DFT results

KNaMg$_{2}$Si$_{4}$O$_{10}$F$_{2}$ (C2/m) by r²SCAN => volume per atom 12.1 A^3/atom; vs observed: volume = 12.02 Å³/atom (diffraction)
VSTe (R$\bar{3}$m) by HSE06+D3(BJ) => volume per atom 20.8 A^3/atom
Sc$_{2}$SiO$_{5}$ (Cmc2$_{1}$) by r2SCAN+rVV10 => volume per atom 11.3 A^3/atom
pyrochlore Cd$_{2}$Ta$_{2}$O$_{7}$ by PET-OMAD-S+D3(BJ) (machine-learned potential) => volume per atom 12.5 A^3/atom; vs observed: volume = 12.71 Å³/atom (diffraction)
ZrTi$_{2}$SnS$_{8}$ (P2/m), biaxially strained by -0.75% in the (001) plane by GFN1-xTB (tight binding) (remark: doubtful: it relaxed to a cell whose proportions differ from the given one's by over 8%) => volume per atom 17.8 A^3/atom
BaAg$_{2}$SnS$_{4}$ (I222), -3.6% [010] uniaxial strain by r²SCAN => volume per atom 25.1 A^3/atom; vs observed: unstrained BaAg2SnS4 (I222): volume = 24.78 Å³/atom (diffraction)
FePt$_{5}$ (Cmmm) by r²SCAN => volume per atom 14.9 A^3/atom
InGaAs$_{2}$ (Cm) by PET-OMat-S (machine-learned potential) => volume per atom 26.6 A^3/atom
HgCd$_{4}$SSe$_{4}$ (R3m) by HSE12s => volume per atom 28.3 A^3/atom
RbIrF$_{6}$ (R$\bar{3}$m) by HSE06 => volume per atom 17.4 A^3/atom
Sr$_{2}$ScAuO$_{6}$ (Fm$\bar{3}$m) by r2SCAN+D3(BJ) => volume per atom 12.8 A^3/atom
HfTaZn (Ima2) by MACE-MPA-0 (machine-learned potential) => volume per atom 18.0 A^3/atom